{"formula": "LiPdAl2", "sg": "Fm-3m", "xc": "DFT-PBE", "lattice parameter a [Å]": 6.104, "ρ_calc [g/cc]": 4.886, "⟨dNN⟩ [Å]": 2.643, "observed": "a = 6.046 Å (diffraction)"}